1. C54-TiSi2: vdW-DF-cx atomic volume 14.0 A^3/atom [experiment: volume = 14.14 Å³/atom (diffraction)]
2. tetragonal PbTl4Te3 [No. 140]: optB88-vdW atomic volume 33.5 A^3/atom [experiment: volume = 31.96 Å³/atom (diffraction)]
3. PtTe [R-3m]: r2SCANh atomic volume 23.3 A^3/atom [experiment: volume = 22.65 Å³/atom (diffraction)]
4. sursassite Mn2Al3Si3O14H3: r2SCAN+rVV10 atomic volume 9.0 A^3/atom [experiment: volume = 9.33 Å³/atom (diffraction)]
5. K3YF6 [P21/c]: HSE06 atomic volume 19.0 A^3/atom
6. sinoite (Si2ON2): HSE06 atomic volume 11.9 A^3/atom [experiment: volume = 11.82 Å³/atom (diffraction)]
7. monoclinic AuSe [No. 12]: r2SCAN+D4 atomic volume 24.0 A^3/atom [experiment: volume = 23.02 Å³/atom (diffraction)]
8. tetragonal TiCu2Rb2S4 [No. 132]: optB86b-vdW atomic volume 22.6 A^3/atom [experiment: volume = 22.95 Å³/atom (153 K, diffraction)]
9. cubic AgI [No. 216]: RPBE atomic volume 39.2 A^3/atom [experiment: volume = 34.31 Å³/atom (diffraction)]
10. wurtzite BeO: RPBE atomic volume 7.2 A^3/atom [experiment: volume = 6.90 Å³/atom (diffraction)]
11. rhombohedral TiF3 [No. 167]: vdW-DF3-opt2 atomic volume 15.0 A^3/atom [experiment: volume = 14.53 Å³/atom (diffraction)]
12. SrMgF4 [P21]: HSE06 atomic volume 13.4 A^3/atom [experiment: volume = 13.20 Å³/atom (150 K, diffraction)]